DFT results

Ba₄HfO₁₂Sn₂Zr in I4/mmm | DFT-PBE | ρ 6.992 g/cm3 | average nearest-neighbour interatomic distance 2.264 Å | unit-cell parameter a 5.956 Å | lattice constant c 16.71 Å | mean Zr–neighbor distance (6 nearest neighbors) 2.110 Å | mean Hf–neighbor distance (6 nearest neighbors) 2.099 Å
ordered GaSe₀.₇₅S₀.₂₅ in P3m1, V(Ga)[0] center (site 4 of 4), 32-atom supercell, elemental reference states | DFT (LDA) (remark: doubtful: it includes the strain energy of another functional's geometry) | E_form 2.55 eV
(010)-oriented γ-O₂Te surface, 10.2 Å thick film | DFT-PBE | calculated minimum direct energy gap 2.985 eV [measured: bulk O2Te (alpha-O2Te (paratellurite), P41212): smallest direct gap = 3.79 eV (powder, diffuse reflectance spectroscopy)]
AuInSn in C2/m | DFT-PBE | unit-cell parameter a 13.58 Å | cell parameter along the b axis 3.776 Å | lattice constant c 6.459 Å | ρ 9.601 g/cm3 | average nearest-neighbour interatomic distance 2.883 Å | β (conventional cell) 116.0 deg